## rhombohedral Se [R-3, #148]
PET-OMat-S+D3(BJ) (machine-learned potential) results
remark: doubtful: it relaxed to a cell whose proportions differ from the given one's by over 8%
mean atomic volume: 26 Å³/atom
experimental value: volume = 27.51 Å³/atom (diffraction)

## orthorhombic NiReS<sub>4</sub> [Cmmm, #65]
DFT (r2SCAN) results
mean atomic volume: 17 Å³/atom

## InGa2BSb4 [R3m], at 1 GPa
HISS results
mean atomic volume: 27 Å³/atom

## hexagonal Sc<sub>3</sub>Pd<sub>2</sub>Sn<sub>4</sub> [P-6, #174]
hybrid DFT (HSE06) results
mean atomic volume: 21 Å³/atom